DFT results

Task: estimate the r²SCAN result for a (101̄0)-oriented surface of Hf-Re compound HfRe₂ (P6₃/mmc, no. 194) (slab thickness = 13.6 Å).
Answer: work function 4.07 eV

Task: estimate the GGA-PBE result for Zr₅C₂N₃ (R3̄m, no. 166).
Answer: density of states within about 0.4 eV of the Fermi level 0.274 states/eV per atom

Task: estimate the SevenNet-l3i5 (machine-learned potential) result for Al3Ga5Te2Se2S4 (P1).
Answer: formation energy -0.55 eV per atom

Task: estimate the r²SCAN result for the (010) Hf₂V₂CN₃ surface (C2/m, no. 12) (slab thickness = 6.1 Å).
Answer: work function 3.58 eV

Q: What does PET-OMat-S (machine-learned potential) give for Sn3GeSi4C8 (R3m)?
A: The shear modulus (Hill average) is 123.4 GPa, the Young's modulus (Hill average) is 295.1 GPa, the elastic constant C11 is 342.1 GPa, the elastic constant C12 is 78.10 GPa, the elastic constant C13 is 58.23 GPa and the elastic constant C33 is 383.3 GPa.

Q: What does GGA-PBEsol give for a (001)-oriented surface of barium lanthanum hafnium oxide (BaLa₂HfO₆) (P2₁/c, no. 14) (slab thickness = 13.1 Å)?
A: The ionization potential is 3.93 eV.

Q: What does HSE give for the (101̄0) 2H-AlP surface (slab thickness = 6.7 Å)?
A: The electron affinity is 3.66 eV.

When YTi2Ga4 (I4/mmm) is measured, the volume is 17.65 Å³/atom (diffraction).
Q: What does DFT-LDA give for the Y-Ti-Ga compound YTi₂Ga₄ (I4/mmm, no. 139)?
A: The volume is 16.7 Å³ per atom.

Task: estimate the GGA-PBEsol result for a 2D sheet of tantalum tin selenide (TaSnSe₄).
Answer: density of states within about 0.4 eV of the Fermi level 0.342 states/eV per atom

Task: estimate the PBE+D3(BJ) result for Cl substituting for Se in In2SeS (P-6m2) (1 in 8) (remark: doubtful: the moment doesn't fit the electron count, so bands are partly filled on this k-mesh).
Answer: net spin moment of the cell 0.556 μB and largest spin moment on one atom 0.037 μB

Task: estimate the GGA-PBE result for the (010) beta-AgAlO₂ surface (slab thickness = 6.9 Å) (remark: doubtful: it includes the strain energy of another functional's geometry).
Answer: surface energy 1.28 J/m²

Q: What does MACE-MPA-0 (machine-learned potential) give for the V_O× defect in GeO₂ (P4₃2₁2, no. 96) (O-rich limit, 24-atom supercell)?
A: The formation energy is 3.58 eV.